| crystal | space group | functional | computed band gap [eV] | expt. |
|---|---|---|---|---|
| Co2Al2S5 | I-4 | r²SCAN+rVV10 | 0.61 | - |
| YB3O6 (yttrium metaborate) | C2/c, monoclinic | HSE06 | 7.49 | - |
| Ni3Si4O12 | P-1 | r²SCAN+U+rVV10 | 0.97 | - |
| KNiSb | Cmcm | HSE06 | 0.00 | - |
| Ac2MgO6Ti | R-3, rhombohedral | HSE06 | 4.91 | - |
| CrF7Mo | C2, monoclinic | r²SCAN+U+rVV10 | 2.29 | - |
| Ba2ORb2Te2 | I4/mmm, tetragonal | GW (G0W0 from HSE06) | 4.47 | - |
| CoSbO2(PO4) | P21/c | r²SCAN+U+rVV10 | 2.42 | - |
| O24Re5V5 | C2, monoclinic | HSE06 | 1.12 | - |
| CoFeO3 | R3c, rhombohedral | r²SCANh | 2.63 | - |
| AlO(NO3) | I-4 | HSE06 | 5.64 | - |
| Be4Ge5Sb6Te | F-43m | HSEsol | 0.34 | - |
| GaN4SbZn2 | Pm, monoclinic | r²SCAN+rVV10 | 0.64 | - |
| InTiN2 | R-3m | r2SCAN | 0.00 | - |
| spinel S4Sc2Zn | - | HSE06 | 1.57 | band gap = 2.07 eV (powder, diffuse reflectance) |
| YRhW3O12 | R-3 | an optimally tuned hybrid with spin-orbit coupling | 4.55 | - |
| C4Re2ScW2 | P3m1, trigonal | r2SCAN | 0.00 | - |
| BrSbTe | Pnma, orthorhombic | HSE06 | 1.47 | - |
| Sr4Ni2O7 | P21/c | r²SCAN+U | 0.99 | - |
| B2O3 (diboron trioxide) | I213, cubic | r²SCAN+rVV10 | 7.74 | B2O3 (α, hexagonal, P3121): band gap = 9.0 eV |
| Hg2W9O27 | Cm | HSE06 | 0.76 | - |
| SrTe4Y2 | C2/m, monoclinic | r2SCAN | 1.42 | - |
| YRuO6Cl | Pc | r²SCAN+rVV10 | 0.24 | - |
| CrSbSr | P4/nmm, tetragonal | HSE06 | 0.51 | - |
| AgAs2Au2Cs3 | C2/m, monoclinic | HSE06 | 1.72 | - |
| FeSc2Te4 | C2/m | r²SCAN+rVV10 | 0.00 | - |
| ordered CuTiTa0.8Nb0.2O5 | P21, monoclinic | HSE06 | 2.46 | - |
| FeP3Ru2 | Pnma, orthorhombic | r2SCAN | 0.00 | - |
| Cu3Sc5S4 | R-3m | r2SCAN | 0.00 | - |
| AlTe2Tl | I-42d, tetragonal | r2SCAN | 2.09 | - |
| AlBO3 | C2/c | HSE06 | 7.88 | - |
| Al2HfSe5 | C2/m, monoclinic | r²SCAN+rVV10 | 1.00 | - |